Calculations on tetragonal Li₂MoS₄ [I4̄2m] with r2SCAN+rVV10 yield a volume of 23.8 Å^3/atom.
Calculations on rhombohedral LiCoCl₂ [R3̄m] with DFT-HSE06 yield a calculated E_gap of 3.32 eV.
With DFT-r2SCAN, we obtain for monoclinic KTaO₂(TeO₃) [C2/m] a shear modulus μ of 26 GPa.
With DFT-PBE, we obtain for cubic Fe₃Pt [Fm3̄m] a volume of 13.1 Å^3/atom. As measured, Fe3Pt (Pm-3m) has a volume of 12.97 Å³/atom (diffraction).
With DFT-r2SCAN, we obtain for monoclinic MnNpF₆ [P2₁/m] a magnetization M of 1.00 μ_B/atom.
Calculations on trigonal SnB₂O₃F₂ [P31m] with DFT-PBE yield a crystal density of 4.19 g/cm^3, an energy relative to competing phases of -11 meV per atom and an E_coh per atom of 5.76 eV/atom.
With DFT-PBEsol, we obtain for monoclinic Ir₂O₂(BO₃) [C2/c] a crystal density of 10.26 g/cm^3 and a DOS at EF of 0.49 per eV per atom.
Calculations on NbSeI3 [C2/c] with r2SCAN+D4 yield a heat of formation of -0.64 eV/atom.
With r2SCAN+rVV10, we obtain for orthorhombic Ba₃MnO₄ [Pmn2₁] a heat of formation of -2.52 eV/atom.
Calculations on orthorhombic KYbH₃ [Pnma] with DFT-PBE yield a heat of formation of -0.33 eV/atom.
With DFT-PBE, we obtain for orthorhombic Ba₂CaAs₂ [Ibam] a volume of 36.2 Å^3/atom.
Calculations on orthorhombic magnesium hexafluorozirconate [Cmcm] with DFT-r2SCAN yield a calculated minimum direct band gap of 7.54 eV.
Calculations on hexagonal La₂Cu₃Si [P6/mmm] with DFT-r2SCAN yield a crystal density of 6.47 g/cm^3, an energy relative to competing phases of 57 meV per atom, an E_coh per atom of 4.41 eV/atom and a DOS at EF of 0.71 per eV per atom.
Calculations on CsMn2Sb2 [Pmmn] with DFT-r2SCAN yield a heat of formation of -0.42 eV/atom.
With DFT-r2SCAN, we obtain for orthorhombic SrAu₂Ga₂ [Pmmn] a crystal density of 9.51 g/cm^3, an energy relative to competing phases of 30 meV per atom, an E_coh per atom of 3.47 eV/atom and a DOS at EF of 0.39 per eV per atom.
With DFT-r2SCAN, we obtain for WO2 [Pmn21] a magnetization M of 0.00 μ_B/atom.
With DFT-PBE, we obtain for LuMnC [P42/mmc] a magnetization M of 0.00 μ_B/atom.
With DFT-r2SCAN, we obtain for tetragonal KNa₂AuH₅ [I4/mcm] a volume of 15.1 Å^3/atom.
With DFT-r2SCAN, we obtain for monoclinic Fe₃O₅ [C2/m] a calculated E_gap of 0.64 eV.
Calculations on trigonal (CNCl)₂(CO₂) [P3̄m1] with r2SCAN+D4 yield a magnetization M of 0.00 μ_B/atom.
With DFT-PBE, we obtain for NaCuMnS2 [P3m1] a magnetization M of 0.00 μ_B/atom.
Calculations on orthorhombic gallaborane [Cmcm] with r2SCAN+D4 yield a heat of formation of 0.06 eV/atom.
Calculations on hexagonal titanium monosulfide [P6̄m2] with DFT-r2SCAN yield a magnetization M of 0.00 μ_B/atom.
Calculations on tetragonal BaSrIr₄Ge₄ [P4/mmm] (non-spin-polarized) with DFT-r2SCAN yield a K0 of 88 GPa.
With DFT-PBE, we obtain for rhombohedral Ce₂Ir₅B₂ [R3̄m] a crystal density of 15.14 g/cm^3, an energy relative to competing phases of -42 meV per atom, an E_coh per atom of 7.18 eV/atom and a DOS at EF of 0.83 per eV per atom.
With DFT-PBE, we obtain for orthorhombic Tl₂HgO₂F₄ [Ccce] a calculated E_gap of 0.00 eV.
With DFT-HSE06, we obtain for CsAgBr2 [P4/nmm] a calculated E_gap of 3.00 eV.
With r2SCAN+rVV10, we obtain for monoclinic NaOH·3H₂O [P2₁] a volume of 8.3 Å^3/atom.
Calculations on orthorhombic Fe₅Sn₃ [Cmcm] with DFT-r2SCAN yield a volume of 15.5 Å^3/atom.
Calculations on rhombohedral Na₂TiTeO₆ [R3] with r2SCANh yield a volume of 12.2 Å^3/atom.
With r2SCAN+rVV10, we obtain for tetragonal bismuth zinc oxyborate [P4̄2₁m] a crystal density of 7.50 g/cm^3, an energy relative to competing phases of 1 meV per atom and an E_coh per atom of 5.26 eV/atom. In the lab, Bi2ZnB2O7 (orthorhombic, Pba2) shows a density of 7.036 g/cm³ (single crystal).
With r2SCAN+rVV10, we obtain for hexagonal NaAs₄O₆Cl [P6/mmm] a magnetization M of 0.00 μ_B/atom.